DFT results

When hexagonal AgCaAs (#189) is calculated with DFT (PBEsol), the highest zone-centre vibration of the computed cell is 238.3 cm⁻¹.
When the (100) facet of tetragonal Ga3Nb (#139) (t_film = 5.7 Å) is calculated with DFT (PBE), the surface energy is 1.55 J/m².
We ran r2SCAN meta-GGA on a 2D form of monoclinic BiSbGa2Te6 (#6) (1 monolayer) (remark: doubtful: it includes the strain energy of another functional's geometry) and found that its energy of formation is -0.24 eV per atom.
When the (100) surface of Pt2GeSi (Pmma) (4.9 Å film) is calculated with vdW-DF (remark: doubtful: it includes the strain energy of another functional's geometry), the surface energy is 0.52 J/m².
When LaScTa2O8 (C222) is calculated with DFT (PBEsol), the highest zone-centre vibration of the computed cell is 909.9 cm⁻¹.
We ran r2SCAN+D3(BJ)-ATM on trigonal PtSeTe (#156) and found that its energy of formation is -0.43 eV per atom.
We ran SevenNet-0 (machine-learned potential) on the (110) facet of bcc wolfram (t_film = 15.6 Å) and found that its surface energy is 3.34 J/m². As measured, W (Im-3m) has a mean surface energy of 2.9 J/m² (crystal-vapor).
When Hf2Zr2CN3 (R-3m) is calculated with DFT (PBE), the density of states within about 0.4 eV of the Fermi level is 0.292 states/eV per atom.
When a 2D form of orthorhombic GaTeCl (#58) (number of layers: 3) is calculated with DFT-LDA, the electron affinity is 4.41 eV.
We ran DFT (PBE) on a neutral barium vacancy defect in tetragonal barium calcium tungsten oxide (#87) (40 atoms per supercell) and found that its net spin moment of the cell is 2.002 μB and its largest spin moment on one atom is 0.117 μB.
We ran MACE-MPA-0 (machine-learned potential) on rhombohedral VTl3Se3S (#160) and found that its shear modulus (Hill average) is 9.24 GPa, its Young's modulus (Hill average) is 24.53 GPa, its highest zone-centre vibration of the computed cell is 435.1 cm⁻¹, its energy of mixing from Tl3VSe4 and Tl3VS4 in the I-43m structure is -3.344 meV/atom, its Poisson's ratio (Hill average) is 0.327 and its longitudinal speed of sound in a polycrystal is 2.324 km/s.
When the (100) facet of orthorhombic lanthanum gallium oxide (t_film = 5.5 Å) is calculated with PET-MAD-S 1.6 (machine-learned potential), the surface energy is 1.21 J/m².
We ran PET-OMat-S (machine-learned potential) on trigonal Al2Ga3InP6 (#156) and found that its shear modulus (Hill average) is 43.33 GPa, its Young's modulus (Hill average) is 108.7 GPa, its elastic constant C11 is 134.9 GPa, its elastic constant C12 is 49.01 GPa, its elastic constant C13 is 34.07 GPa and its elastic constant C33 is 160.6 GPa.
We ran DFT (PBEsol) on tetragonal Cd2Y2KCsN4 (#121) and found that its volume is 23.1 Å³ per atom.
When the (100) facet of monoclinic Zn5MgO6 (#5) (t_film = 4.8 Å) is calculated with rigid-ion Morse (force field), the surface energy is 1.29 J/m².
When a neutral Ca vacancy in CaHfO2F2 (R3m) (24-atom cell, from the pure elements) is calculated with DFT-LDA (remark: doubtful), the defect formation energy is 11.07 eV.
We ran MACE-MPA-0 (machine-learned potential) on tetragonal NiCoFe2 (#123) (remark: without LO-TO splitting) and found that its top optical phonon is 230 cm⁻¹.
We ran DFT (PBE) on the (11-20) surface of Pb2SSe (R-3m) (4.3 Å film) and found that its mean distance to the nearest neighbour is 2.763 Å, its distance between the film's outermost nuclei is 1.962 Å and its shortest distance between two atoms is 2.730 Å.
When the (010) facet of orthorhombic TiGeSi (#43) (t_film = 8.6 Å) is calculated with RPBE, the density of states within about 0.2 eV of the Fermi level is 0.890 states/eV per atom.
When the (110) facet of zinc blende Si0.5Ge0.5 (3.9 Å film with H-terminated surfaces) is calculated with PW91, the electron affinity is 2.88 eV.
When a 2D form of trigonal Sc2Ge2S5 (#164) (1 monolayer) is calculated with rev-vdW-DF2, the ionization potential is 6.25 eV.
When the (001) facet of tetragonal Co3Fe2 (#139) (t_film = 21.2 Å) is calculated with MEAM (force field), the surface energy is 2.74 J/m².
We ran r2SCAN+rVV10 on monoclinic GeSn2S3Se3 (#8) and found that its mean electron mass is 0.38 electron masses.
We ran HSE06 hybrid DFT on the (11-20) surface of Al2NP (R3m) (5.2 Å film) and found that its calculated smallest direct gap is 1.617 eV.
We ran HSE06 hybrid DFT on a neutral germanium vacancy defect in monoclinic GeSi2 (#12) (36 atoms per supercell) and found that its net spin moment of the cell is 2 μB and its largest spin moment on one atom is 0.214 μB.
When rhombohedral indium metal (#166) is calculated with DFT (PBE), the volume is 27.4 Å³ per atom. When In (I4/mmm) is measured, the volume is 26.02 Å³/atom (diffraction).
We ran PBE+D3(BJ) on monoclinic PtSnS2Se2 (#12) and found that its mean spacing of the layers is 5.719 Å.
When chlorine on the sulfur site (site 2 of 2) in rhombohedral ordered InSe0.5S0.5 (#160) (substitution level 1/8) is calculated with PBE+D3(BJ) (remark: doubtful: the moment doesn't fit the electron count, so bands are partly filled on this k-mesh), the net spin moment of the cell is 0.558 μB and the largest spin moment on one atom is 0.052 μB.
We ran DFT (PBEsol) on the (11-20) facet of trigonal Si2CGe (#156) (t_film = 5.1 Å) and found that its work function is 5.00 eV.
When a 2D form of tetragonal Fe2AsI (#99) (number of layers: 4) is calculated with PBE+D3(BJ), the net moment is 1.18 μB per atom.
When Ba2SiGe3 (C2221) is calculated with PET-OMat-S (machine-learned potential), the volume is 28.2 Å³ per atom.
When tetragonal SnPbCs2Br6 (#123) is calculated with PET-OMAD-S (machine-learned potential), the volume is 39.3 Å³ per atom.